{"formula": "Lu3C2I", "sg": "P-3m1, No. 164", "xc": "HSE06@PBE", "computed electronic band gap [eV]": 1.18}
{"formula": "SnBi2Te4", "case": "two-dimensional crystal, same cell size and shape as GeBi2Te4", "xc": "HSE06@PBE", "ionisation energy [eV]": 4.81}
{"formula": "CdCr2P2O10", "sg": "Fddd", "xc": "PBE+U", "unit cell dimension a [Å]": 7.212, "b [Å]": 11.50, "unit-cell parameter c [Å]": 16.09}
{"formula": "alpha-SnO", "sg": "P4/nmm", "case": "+2.4% biaxial strain in the (001) plane", "xc": "optB88-vdW", "lowest Γ-point phonon frequency excluding acoustic modes (imaginary reported as negative) [cm-1]": 108.4}
{"formula": "LiVO2", "sg": "I41/amd, No. 141", "xc": "PBE", "unit cell dimension a [Å]": 5.810, "unit-cell parameter c [Å]": 8.349, "ρ [g/cm3]": 4.237, "mean distance to the closest neighbouring atom [Å]": 2.036, "d_min(V–first shell) [Å]": 2.017, "first-shell V bond distance (max.) [Å]": 2.054, "experimental value": "LiVO2 (R-3m): density 4.4 g/cm³"}
{"formula": "Cs2HfF6", "sg": "P-3m1, No. 164", "xc": "LDA", "volume per atom [A^3/atom]": 17.5, "experimental value": "volume 19.65 Å³/atom (diffraction)"}
{"formula": "RuRhCo2", "sg": "P3m1, No. 156", "case": "(0001) biaxial strain, ε_∥ = +1.5%, ε_⊥ = 0", "xc": "rSCAN", "density of states within about 0.2 eV of the Fermi energy [states/eV per atom]": 1.050, "average band velocity magnitude at E_F [10⁵ m/s]": 3.421, "spin polarization near E_F [%]": -19.49, "largest single-site spin moment (m_max) [Bohr magnetons]": 1.959}
{"formula": "W2S3Se", "case": "two-dimensional crystal", "xc": "r2SCAN", "remark": "doubtful", "ionisation energy [eV]": 5.50}